First-principles data

rev-vdW-DF2 run on hexagonal NaC12 in #191 finished: volume = 9.4 Å³ per atom
PET-OMAD-S (machine-learned potential) run on tetragonal ordered Sc0.25Ga0.5Al0.25N in #111 finished: volume = 11.8 Å³ per atom
MACE-MPA-0 (machine-learned potential) run on kieserite-type H2NiSeO5 finished: volume = 10.8 Å³ per atom
PET-OMAD-S (machine-learned potential) run on TiN in P63/mmc finished: volume = 9.6 Å³ per atom [experiment: TiN (Fm-3m): volume 9.49 Å³/atom (diffraction)]
SevenNet-0+D3(BJ) (machine-learned potential) run on rhombohedral ordered Ba0.5Sr0.5F2 in #166 finished: volume = 18.5 Å³ per atom
GGA-PBEsol run on orthorhombic LaYAl2O6 in #44 finished: volume = 10.5 Å³ per atom
rev-vdW-DF2 run on tetragonal ordered Ge0.5Sn0.5S in #99, at 4 GPa finished: volume = 20.8 Å³ per atom
AM05 run on cubic ordered Ge0.5Si0.5O2 in #216 finished: volume = 19.3 Å³ per atom